Calculated properties

- triclinic BiMn3(IO3)(SeO3)7 [No. 1]: HSE06 V/N 15.8 A^3/atom
- LiYHf5Zr10O30 [P1]: r²SCAN V/N 12.2 A^3/atom
- K3Nb3O6(BO3)2 [Pmc21]: r²SCAN V/N 13.3 A^3/atom [experiment: volume 13.17 Å³/atom (diffraction)]
- tetragonal Cu15TaNb4S20 [No. 111]: r²SCAN V/N 20.2 A^3/atom
- Nb4Mo3Ge [Im-3m]: r²SCAN V/N 16.7 A^3/atom
- LaCrO3 [Pnma]: r2SCAN+U V/N 11.8 A^3/atom [experiment: volume 11.71 Å³/atom (diffraction)]
- cubic Cu7S4 [No. 215]: r²SCAN V/N 14.8 A^3/atom [experiment: Cu7S4 (Pnma): volume 15.48 Å³/atom (diffraction)]
- α-gallium fluoride: r2SCAN+rVV10 V/N 11.1 A^3/atom [experiment: volume 11.77 Å³/atom (293 K, diffraction)]
- trigonal NiRe2O8 (nickel perrhenate) [No. 164]: r2SCAN+U+rVV10 V/N 15.2 A^3/atom
- tetragonal MgBeSn2As4 [No. 82]: r2SCAN+rVV10 V/N 24.6 A^3/atom
- trigonal AcN2 [No. 152], spin-paired calculation: r²SCAN V/N 16.1 A^3/atom
- orthorhombic K3HgInS4 [No. 19]: r²SCAN V/N 29.0 A^3/atom